Computed values

Calculations on Zr2MoN2 (space group I4/mmm) (spin-orbit: if heavy) with r²SCAN yield an electrical resistivity due to phonon scattering at 300 K in the direction of highest conductivity (r²SCAN plus any spin-orbit coupling correction) of 13.47 μΩ·cm, a r2SCAN electrical resistivity anisotropy ratio (max/min, including any SOC correction) of 20.76, a ρph(77 K) from Ziman's formula (r2SCAN, with any SOC correction) of 1.88 μΩ·cm, a temperature coefficient of the phonon-limited resistivity at 300 K (r2SCAN, with any spin-orbit correction) of 0.421 % per K, a r2SCAN Drude scattering time τ of electrons at 300 K, including any SOC correction of 9.0 fs and a Drude plasma frequency from r2SCAN, SOC-corrected where applicable of 5.24 eV.

Calculations on ScIn2S4 (space group Cmmm) with r2SCAN+rVV10 yield a volume per atom of 22.2 Å³ per atom.

With r2SCAN, for the best-conducting or the mean polarisation, we obtain for Sc23VO32 (space group P4/mmm) (wavelength: 633, thickness: 10) a lowest plasmon energy for the most conductive or the average polarisation of 1.60 eV.

With r²SCAN, we obtain for aluminum arsenide (space group P63mc) a ρ_calc of 3.70 g/cm³, a signed distance to the hull of all other phases (positive above) of -624 meV atom⁻¹ and an atomization energy per atom of 3.85 eV/atom. In the lab, AlAs (F-43m) shows a cohesive energy of 3.82 eV per atom (with the zero-point energy taken out). In the lab, AlAs (sphalerite, F-43m) shows a density of 3.732 g/cm³ (293 K, X-ray density).

With r²SCAN, we obtain for CdBe3Se4 (space group P-43m) a heat of formation of -0.81 eV/atom.

Calculations on Cd4Sb4AsP3 (space group C2) (temperature: 300) with Boltzmann equation in PET-MAD, on a structure that the potential relaxed and DFT didn't yield an isotropic average of the lattice thermal conductivity κl at 300 K from MLP-based BTE calculations of 2.25 W/mK, an orientation-averaged phonon thermal conductivity at 300 K excluding phonon-isotope scattering (BTE with MLIP force constants) of 2.26 W/mK, a MLIP-BTE average phonon linewidth normalized by frequency at 300 K of 1.66 %, a wave-like tunneling fraction of κL at 300 K from the Boltzmann transport equation with a machine learning potential of 4.43 %, a Γ_4ph/Γ_total of heat-carrying modes (300 K, BTE, ML potential) of 11.8 % and a phonon mean free path at 50% cumulative lattice thermal conductivity at 300 K (BTE, machine-learning potential) of 99.2 nm.

Calculations on sulvanite Cu3VS4 (space group P-43m) (temperature: 300) with r2SCAN+rVV10 yield a c-axis κ_lat at 300 K from first-principles Boltzmann transport (r²SCAN) of 10.84 W/mK.

Calculations on the (110) face of TaV3B6 (space group Amm2) with r²SCAN yield an E_vac − EF of 4.56 eV.

With r²SCAN, we obtain for the (210) face of molybdenum oxytetrafluoride (space group P4/n) a γ_surf of 0.05 J m⁻².

With r2SCAN+U+rVV10, we obtain for LiCuCl4 (space group P21/c) a maximum directional κL at 300 K from the r2SCAN+U phonon Boltzmann transport equation of 1.93 W/mK.

With Meep, on r2SCAN+rVV10, we obtain for La2Bi12O14(TeO3)4TeSe2 (space group Fmm2) (gap: own, wavelength: 248, period: 100, width: 30, height: 150) a polarization extinction ratio (PER) of the wire grid at 248 nm of 37.5 dB and a TM transmittance of the wire-grid polarizer at 248 nm of 43 %.

With r²SCAN, we obtain for the (110) face of Y2Au6In (space group I4/mmm) an E_vac − EF of 3.96 eV.

Calculations on the (102) face of MgGa2GeN4 (space group I-42m) with r²SCAN yield a γ_surf of 2.03 J m⁻².

With r²SCAN, we obtain for BeB2CN4 (space group I-42m) (temperature: 300) a c-axis κ_lat at 300 K from first-principles Boltzmann transport (r²SCAN) of 517.56 W/mK and a r2SCAN isotope effect P = (κ_pure − κ_nat)/κ_nat on the lattice thermal conductivity at 300 K of 25.6 %.

Calculations on the (110) face of La3Lu5Pd4 (space group P4/mmm) with r²SCAN yield an E_vac − EF of 3.13 eV.

With r²SCAN, we obtain for VN (space group P63mc) a G of 66 GPa and a Young's modulus E of 182 GPa. In the lab, VN (NaCl type, Fm-3m) shows a shear modulus of 142 GPa. In the lab, VN (cubic, Fm-3m) shows a Young's modulus of 380 GPa (298 K).